Calculated properties

Cd2HfO4 (space group Pbam); PBE; atomic volume: 13.5 Å³/atom
beta′-AgZn (space group Pm-3m); PBE; atomic volume: 16.2 Å³/atom; vs experimental value: volume 15.72 Å³/atom (diffraction)
K-Bi compound K3Bi2 (space group C2/c, no. 15); PBEsol; atomic volume: 40.3 Å³/atom
ordered CdS0.5Se0.5 (space group P3m1, no. 156); PBEsol; atomic volume: 26.3 Å³/atom
monoclinic hafnium oxide (space group P21/c, no. 14); PBE; atomic volume: 11.7 Å³/atom; vs experimental value: volume 11.53 Å³/atom (diffraction)
Na3OCl (space group Pm-3m), -2% biaxial strain in the (001) plane; MACE-MPA-0+D3(BJ) (machine-learned potential); atomic volume: 17.5 Å³/atom; vs experimental value: unstrained Na3OCl (Pm-3m): volume 18.18 Å³/atom (diffraction)
CoPt2NiAl4 (space group I4mm), +1% biaxial strain in the (001) plane; PBEsol; atomic volume: 13.1 Å³/atom
B2NP (space group R3m, no. 160); LDA; atomic volume: 8.6 Å³/atom
K2NaMn2F7 (potassium sodium manganese fluoride) (space group I4/mmm, no. 139); PBE+U; atomic volume: 16.1 Å³/atom
NbCrSi (niobium chromium silicide) (space group P-62m, no. 189), +0.8% uniaxial strain along [11-20]; PBE; atomic volume: 14.1 Å³/atom
SnGa (space group Aem2); PBE; atomic volume: 26.6 Å³/atom
Ru-Rh-Ga compound RuRhGa2 (space group Fm-3m, no. 225); PET-OMAD-S (machine-learned potential); atomic volume: 13.3 Å³/atom
ordered Ge0.25Si0.75O2 (space group P3m1, no. 156); PBEsol; atomic volume: 18.0 Å³/atom
B1 rubidium bromide, -3% uniaxial strain along [001]; PBEsol; atomic volume: 39.5 Å³/atom; vs experimental value: unstrained RbBr (Fm-3m): volume 40.65 Å³/atom (diffraction)
LiH2N (space group P-421m, no. 113); MACE-MPA-0+D3(BJ) (machine-learned potential); atomic volume: 7.4 Å³/atom; vs experimental value: LiH2N (I-4): volume 8.13 Å³/atom (diffraction)
CGeSi14 (space group P-42m); GFN1-xTB (tight binding); atomic volume: 20.5 Å³/atom